SrLa2ZnO5 (I4/mcm) by HSEsol => calculated band gap 4.72 eV
strontium indium silicide Sr₂InSi (Amm2) by HSEsol => calculated band gap 0.00 eV
cadmium orthosilicate (I4/mmm) by HSE06 => calculated band gap 2.39 eV
rubidium lithium cadmium sulfide RbLiCdS₂ (I4̄m2) by TASK => calculated band gap 3.65 eV
RhSn2 (Fm-3m), -1% biaxial strain in the (001) plane by HSE06 => calculated band gap 0.00 eV [measured: unstrained RhSn2 (C16, I4/mcm): band gap 0 eV (a metal, no gap)]
LiLuRuH6 (F-43m) by HSEsol+SOC => calculated band gap 3.98 eV
NaGaGeSeS3 (P1) by r2SCANh => calculated band gap 3.65 eV
monoclinic ZrO2 (P21/c), -3.6% uniaxial strain along [010], other dimensions held by PBEsol => calculated band gap 3.91 eV [measured: unstrained ZrO2 (P21/c): band gap 5.5 eV]
calcium aluminum titanium oxide CaAl₂TiO₆ (R3̄) by HSE06 => calculated band gap 5.06 eV
zinc indium bismuth telluride ZnIn₃BiTe₄ (P1) by HSEsol => calculated band gap 1.11 eV
Cu2CdGeSeTe3 (Cm), +0.75% biaxial strain in the (001) plane by HSE06 => calculated band gap 0.70 eV
lithium thallium sulfide LiTlS (P4/nmm) by HSE06 => calculated band gap 1.51 eV
SrGeS₂ (R3̄m) by PBEsol => calculated band gap 1.56 eV
K₂MgGeSe₄ (I4̄2m) by RS-DDH => calculated band gap 3.44 eV
InGa₂P₂Sb (Imm2) by HSE06 => calculated band gap 0.80 eV
barium bismuth tantalum oxide Ba₂BiTaO₆ (R3̄) by WC => calculated band gap 2.51 eV [measured: Ba2BiTaO6 (R-3): band gap 3.2 eV (film, 40 nm, optical absorption)]
Hg₂Cd₃S₄Se (R3m), under biaxial strain of +1% in the (0001) plane by HSE06 => calculated band gap 0.77 eV
MgCdSeS (Pmm2) by HSE03 => calculated band gap 1.46 eV
indium orthoniobate (Pnc2), under biaxial strain of -1.2% in the (001) plane by DD-r2SCANH => calculated band gap 5.69 eV
scandium lutetium oxide ScLuO₃ (P6̄m2) by DD-r2SCANH => calculated band gap 4.60 eV
Cs2NaInH6 (Fm-3m) by GW (G₀W₀@HSE06) => calculated band gap 3.43 eV
Cd₆TeSe₅ (P31m) by PBEsol => calculated band gap 0.50 eV
IrRhPt₁₀ intermetallic (C2/m), +4.5% (001) biaxial strain, out-of-plane dimension fixed by r²SCAN => calculated band gap 0.00 eV
ruthenium tantalum niobium nitride Ru₂TaNbN₄ (P3m1) by HSE06 => calculated band gap 0.00 eV